How well do first-principles methods describe CH6N4O4 (P21/c)?

### Volume
| source | value | notes |
|---|---|---|
| lab | 9.09 Å³/atom | 296 K, diffraction |
| r²SCAN+D3(BJ) | 8.575 Å³/atom | calculated |
| HSE06+D3 | 8.76 Å³/atom | calculated |
| r²SCAN+D4 | 8.612 Å³/atom | calculated |
| PET-MAD-S 1.6+D3(BJ) (machine-learned potential) | 8.599 Å³/atom | calculated |
| rVV10 | 8.733 Å³/atom | calculated |
| PBEsol+D3 | 8.003 Å³/atom | calculated |